Computed values

Compound & Space group & System & Method & Remark & Result & observed \\
\hline
orthorhombic CuAlSe₂ (copper aluminium diselenide) & Pmn2₁ & - & DFT-r2SCAN & - & atomic volume 21.9 Å3/atom & CuAlSe2 (I-42d): volume 21.54 Å³/atom (diffraction) \\
tetragonal CaFeRhP₂ & I4̄m2 & - & TM & - & N(E) within ~0.2 eV of EF 0.405 states/eV per atom & - \\
monoclinic CdHgZn₂Te₄ & Cm & +0.5% biaxial strain in the (001) plane & DFT-r2SCAN & - & lattice constant a 15.01 Å; cell length b 4.499 Å; unit-cell parameter c 7.714 Å; ρ_calc 6.183 g/cm³; mean nearest-neighbour distance 2.702 Å; shortest Cd–neighbor distance in the first coordination shell 2.801 Å & - \\
rhombohedral LuAlH₆ & R3̄m & at 8 GPa & DFT-r2SCAN & doubtful & direction-averaged hole mass mh (harmonic mean) 0.445 m0 & - \\